[r2SCAN+SOC] tantalum molybdenum nitride (TaMoN2) in P3, trigonal, neutral Ta vacancy (6-fold site), 36-atom cell: average DOS within approximately ±0.4 eV of the Fermi level = 0.359 states/eV per atom
[RPBE] Ni3S2 in R32 (remark: doubtful: it includes the strain energy of another functional's geometry): formation energy = -0.29 eV atom⁻¹ [measured: formation enthalpy -0.4206 eV/atom (298 K)]
[GGA-PBE] intermetallic AuCuSn2 in P-3m1, trigonal: volume = 21.5 Å3/atom
[GGA-PBE] titanium monosilicide in Cmmm, orthorhombic: lattice parameter a = 3.645 angstrom, lattice parameter b = 4.231 angstrom, c = 3.802 angstrom, ρ_calc = 4.302 g/cc, average nearest-neighbor distance = 2.634 angstrom, smallest interatomic separation = 2.634 angstrom [measured: TiSi (Pnma): density 4.21 g/cm³ (X-ray)]
[GGA-PBE] HfPdSi in Pnma, (010) surface, 7.7 Å film (remark: doubtful: it includes the strain energy of another functional's geometry): surface formation energy = 2.35 J m⁻²
[GGA-PBEsol] hexagonal diamond elemental silicon in P6_3/mmc, hexagonal, (0001) face, 15.8 Å film, hydrogen-capped: E_vac − E_CBM = 3.95 eV
[GGA-PBEsol] SnSi2Ge3 in P3m1, trigonal: lattice parameter a = 4.055 angstrom, c = 9.969 angstrom
[PET-OMAD-S (machine-learned potential)] Cs2AgInCl6 double perovskite in Fm-3m: volume = 28.0 Å3/atom [measured: volume 28.68 Å³/atom (213 K, diffraction)]
[r2SCAN+D3(BJ)] monoclinic tantalum(IV) telluride in C2/m, monoclinic, 2D sheet, 2 layers: average nearest-neighbor distance = 2.738 angstrom, out-of-plane distance between the outermost atoms = 10.80 angstrom, average interlayer spacing = 6.781 angstrom
[LDA] SnGeS2 in Cm, monoclinic, (010) face, 7.8 Å film: surface formation energy = 0.35 J m⁻²
[GGA-PBEsol] scandium aluminum nitride (Sc3AlN4) in R-3m, rhombohedral, (11-20) face, 4.7 Å film: WF = 3.43 eV
[LDA] L12 Fe3Pt in Pm-3m, (111) surface, 8.6 Å film: net magnetic moment μ = 2.13 μB per atom
[r2SCAN+rVV10] Pb3Si2C in I-4m2, tetragonal, (100) face, 6.2 Å film: WF = 4.15 eV
[HSE06@PBE] rubidium gallium fluoride (RbGaF4), (100) surface slab, about 7 Å thick (on the ordered crystal's own axes), with Br for the outermost F: ionization potential (IP) = 7.82 eV
[LDA] MoSSe in Cm, monoclinic, 2D sheet, 2 layers: E_vac − E_CBM = 4.24 eV
[GGA-PBE] 2H-carborundum: lattice parameter a = 3.097 angstrom, c = 5.083 angstrom [measured: a = 3.082, c = 5.039 Å (α, hexagonal)]